Ag2ThBr6 (space group P-31m) was studied in MACE-MPA-0+D3(BJ) (machine-learned potential) (remark: without LO-TO splitting), where its top optical phonon equals 177 cm⁻¹.
RbCaCO3F (space group P-6m2) (on the lattice of RbSrCO3F) was studied in r2SCAN+D3(BJ), where its calculated smallest direct gap equals 4.689 eV.
Ag5Sn (space group C2) was studied in PET-MAD-S 1.6 (machine-learned potential), where its lowest optical phonon at the zone centre (negative if imaginary) equals 62.64 cm⁻¹.
Within HSE06 hybrid DFT, MgZn2CdTeSSe2 (space group Pm) is found to have a highest zone-centre vibration of the computed cell of 299.6 cm⁻¹ and an energy of mixing from MgZn2CdS2Se2 and MgZn2CdTe2Se2 in the Pm structure of 19.84 meV/atom.
Ag2ZnSiO4 (space group Pc) (+3% biaxial strain in the (001) plane) was studied in PET-MAD-S 1.6 (machine-learned potential) (remark: without LO-TO splitting), where its top optical phonon equals 896 cm⁻¹.
Y2Si (space group I4/mcm) was studied in r2SCAN meta-GGA, where its density equals 4.425 g/cm³, its mean distance to the nearest neighbour equals 3.040 Å, its lattice constant a equals 7.094 Å, its lattice constant c equals 6.142 Å and its mean distance from the Si site to its 10 nearest neighbours equals 3.046 Å.
Within DFT (PBEsol), LaYV2O8 (space group I-4m2) is found to have a volume of 14.0 Å³ per atom.
Within RS-DDH+SOC, Rb2BiSbO4 (space group C2) is found to have a calculated smallest direct gap of 3.812 eV.
Within PBEsol+DMFT, niobium carbide (NbC) (space group P-6m2) is found to have a largest lasting moment of a d shell in the paramagnet of 0.108 μB, a largest instantaneous moment of a d shell of 1.659 μB and a mass enhancement of the quasiparticles of 1.081.
Within LC-ωPBE, Ga2Te2Se (space group I4_1md) is found to have a highest zone-centre vibration of the computed cell of 301.6 cm⁻¹.
CdZnSSe (space group Pm) was studied in AM05 (remark: doubtful: it includes the strain energy of another functional's geometry), where its energy of formation equals -0.61 eV per atom.
TaNbW8Mo2 (space group Cm) was studied in r2SCAN meta-GGA, where its density of states within about 0.4 eV of the Fermi level equals 0.406 states/eV per atom, its highest zone-centre vibration of the computed cell equals 265.7 cm⁻¹ and its energy of mixing from NbW4Mo and TaW4Mo in the Amm2 structure equals -0.103 meV/atom.
Within MACE-MPA-0 (machine-learned potential), W2RhAl (space group I4/mmm) (remark: without LO-TO splitting) is found to have a top optical phonon of 204 cm⁻¹.
Within HSE12, MnV2S4 (space group P-1) (on the lattice of MnCr2S4) is found to have a largest spin moment on one atom of 4.296 μB.
Within optB88-vdW, Na6TePo2 (space group Immm) is found to have an energy of formation of -0.88 eV per atom.
Within HSE06 hybrid DFT, Ti3Rh2CoAl3 (space group P-62m) is found to have a lowest optical phonon at the zone centre (negative if imaginary) of 122.9 cm⁻¹.
Within PET-OMat-S (machine-learned potential), ordered CdS0.6Te0.4 (space group Imm2) is found to have a bulk modulus of 44 GPa.
Within HSE06+D3(BJ), 2H-tantalum disulfide (-3% biaxial strain in the (0001) plane) is found to have a calculated band gap of 0.00 eV.
Sn3PtS6Se2 (space group P3m1) was studied in TM, where its hole mass (harmonic mean over directions) equals 1.650 m_e.
Within DFT (PBEsol), KSrHgP (space group F-43m) is found to have an elastic constant C44 of 20.64 GPa, a Poisson's ratio (Hill average) of 0.248, a longitudinal speed of sound in a polycrystal of 3.376 km/s, a transverse speed of sound in a polycrystal of 1.955 km/s and an elastic Debye temperature of 214.4 K.
La4Sc (space group R-3m) (at 2 GPa) was studied in OFR2, where its volume equals 30.7 Å³ per atom.
Within SCAN, SrPd2As2 (space group I4/mmm) is found to have an energy of formation of -0.87 eV per atom.
MoSi2-type Au2Al (-0.5% biaxial strain in the (001) plane) was studied in HSE12, where its volume equals 16.3 Å³ per atom.
TiGe (space group Immm) was studied in r2SCAN meta-GGA, where its volume equals 17.7 Å³ per atom.
LaAlPAs (space group P-4m2) (on the lattice of InAlPAs) was studied in r2SCAN meta-GGA, where its mean distance to the nearest neighbour equals 2.414 Å and its mean distance from the La site to its 4 nearest neighbours equals 2.718 Å.
Within DFT (PBEsol), Li2MgZnH6 (space group R3) (at 12 GPa) (remark: without LO-TO splitting) is found to have a top optical phonon of 1601 cm⁻¹.
Within HSE06 hybrid DFT, MgLuCu2 (space group Fm-3m) is found to have a calculated band gap of 0.00 eV.
ZrAs2O6F2 (space group P-3m1) was studied in r2SCAN+D3(BJ) (remark: doubtful), where its hole mass (harmonic mean over directions) equals 2.333 m_e.
Measurements on unstrained Li3TaO4 (alloy, Fm-3m) find a band gap of 4.65 eV. lithium orthotantalate (Li3TaO4) (space group C2/m) (-1% biaxial strain in the (001) plane) was studied in r2SCAN meta-GGA, where its calculated band gap equals 2.96 eV.
CaGa2SiPN3 (space group Cm) was studied in DFT (PBEsol), where its shear modulus (Hill average) equals 52.11 GPa, its Young's modulus (Hill average) equals 137.9 GPa, its highest zone-centre vibration of the computed cell equals 788.5 cm⁻¹, its Poisson's ratio (Hill average) equals 0.323, its longitudinal speed of sound in a polycrystal equals 6.862 km/s and its transverse speed of sound in a polycrystal equals 3.506 km/s.
Within MACE-MPA-0 (machine-learned potential), Ba4SrAu2S2O6 (space group C2/m) is found to have a highest zone-centre vibration of the computed cell of 509.9 cm⁻¹.
ScNb2Zn (space group P4/mmm) was studied in DFT (PBEsol) (remark: doubtful), where its mean Fermi velocity equals 2.572 10⁵ m/s.